Simulation summary

1. W2CrS6O3 [Cmmm], at the lattice parameters of W2MoS6O3: DFT (PBEsol) (remark: doubtful) density of states within about 0.4 eV of the Fermi level 0.672 states/eV per atom
2. MoS2, freestanding sheet: r2SCAN meta-GGA electron affinity 4.4 eV
3. TiSiC2 [P3m1]: PET-MAD-S 1.6 (machine-learned potential) bulk modulus 183 GPa
4. Tl3Mg [P63/mmc]: DFT-LDA volume 25 Å³ per atom
5. Na2TaNbO6 [R3]: MACE-MPA-0 (machine-learned potential) (remark: without LO-TO splitting) highest zone-center phonon frequency 906 cm⁻¹
6. CdMnTe2 [I-42d]: DFT (PBE) (remark: not the ground state) formation energy -0.3 eV per atom
7. ordered Mg0.25Zn0.75S0.25Se0.75 [Pm], -2% (001) biaxial strain: r2SCAN meta-GGA calculated smallest direct gap 2.178 eV
8. In2Te3, sheet: revPBE work function 5.0 eV
9. ordered W0.5Mo0.5SeTe [P-6m2], -0.75% (0001) biaxial strain: rSCAN mean electron effective mass 0.67 electron masses
10. MnNiGaSn [F-43m]: PET-OMat-S (machine-learned potential) (remark: without LO-TO splitting) highest zone-center phonon frequency 167 cm⁻¹
11. hexagonal Na3Sb [P63/mmc], at 6 GPa: r2SCAN meta-GGA lattice constant a 5.013 Å, lattice constant c 8.831 Å, density 3.296 g/cm³, mean distance to the nearest neighbour 2.896 Å, shortest distance from Na to its first shell of neighbours 2.894 Å, longest distance from Na to its first shell of neighbours 3.268 Å [experimental value: Na3Sb (hexagonal, P63/mmc) at ambient pressure: density = 2.67 g/cm³ (calculated from crystal structure); Na3Sb (α, hexagonal, P63/mmc) at ambient pressure: a = 5.36, c = 9.5 Å]
12. cubic BaZrO3 [Pm-3m]: MACE-MPA-0+D3(BJ) (machine-learned potential) volume 15 Å³ per atom [experimental value: volume = 14.73 Å³/atom (diffraction)]
13. Cu2HfVO4 [P4/mmm]: DFT (PBEsol) volume 10 Å³ per atom
14. TiNiTl [P-62m]: DFT (PBEsol) formation energy -0.1 eV per atom
15. WSnO4 [Cmmm]: PET-OMAD-S (machine-learned potential) bulk modulus 188 GPa [experimental value: WSnO4 (Pnna): bulk modulus = 73.6 GPa (synchrotron powder XRD in a diamond-anvil cell)]
16. RbO [P63/mmc]: DFT-LDA calculated band gap 2.4 eV
17. LaPd3Se4 [Pm-3n], -1.5% biaxial strain in the (110) plane: DFT (PBE) calculated band gap 0.0 eV
18. Mo3Se5S, freestanding sheet, +1.5% equibiaxial in-plane strain: DFT (PBE) (remark: doubtful) electron affinity 4.3 eV
19. Mg2Ni9O13 [C2/m]: PBE+U lattice constant a 9.763 Å, lattice constant b 2.916 Å, lattice constant c 16.24 Å, β of the conventional cell 99.30 °
20. IrNi3Si8 [R-3m], +1.2% (0001) biaxial strain: DFT (PBE) density of states within about 0.4 eV of the Fermi level 0.271 states/eV per atom, energy relative to the unstrained cell 3.423 meV/atom, mean in-plane stress, positive in tension 3.385 GPa
21. ordered Cd0.5Zn0.5Se0.5Te0.5 [R3m]: GLLB-SC calculated band gap 1.3 eV
22. ordered Sn0.75Ge0.25O2 [C2/m], +1.5% (010) biaxial strain: rigid-ion Morse (force field) volume 12 Å³ per atom
23. BaFeO3 [P63/mmc], +6.75% shear strain between [1-100] and [11-20]: DFT-LDA net magnetic moment 0.4 μB per atom [experimental value: unstrained BaFeO3 (cubic perovskite, Pm-3m): saturation moment per atom = 0.7 μB (powder, in a saturating field, magnetisation)]
24. Pb2AsI [Amm2], at 2 gigapascals: HSE06@PBE calculated band gap 0.4 eV
25. GeSb2S2Te2 [Imm2]: PET-OMat-S (machine-learned potential) volume 29 Å³ per atom
26. B4N3P [P3m1]: PBE+D3(BJ) (remark: doubtful: the cell may not be fully relaxed) volume 11 Å³ per atom
27. Sc2O3 [R-3]: rigid-ion Morse (force field) bulk modulus 165 GPa [experimental value: Sc2O3 (Ia-3): bulk modulus = 154 GPa]
28. RuPtGeSi [P21], -1.5% biaxial strain in the (010) plane: DFT (PBE) energy relative to the unstrained cell 4.762 meV/atom, mean in-plane stress, positive in tension -3.506 GPa
29. ordered Sn0.25Si0.75 [P-4m2]: DFT (PBEsol) density 3.627 g/cm³, mean distance to the nearest neighbour 2.432 Å, lattice constant a 4.025 Å, lattice constant c 5.737 Å, mean distance from the Sn site to its 4 nearest neighbours 2.556 Å
30. PdCoSi4 [P4/mmm], +1.5% (001) biaxial strain: DFT (PBEsol) calculated band gap 0.0 eV
31. rock-salt CaS [Fm-3m], +2% uniaxial strain along [001], other dimensions held: B3LYP (remark: doubtful: it includes the strain energy of another functional's geometry) energy relative to the unstrained cell 0.323 meV/atom
32. CdSb [Fm-3m]: DFT-LDA density of states within about 0.2 eV of the Fermi level 0.500 states/eV per atom, mean Fermi velocity 11.24 10⁵ m/s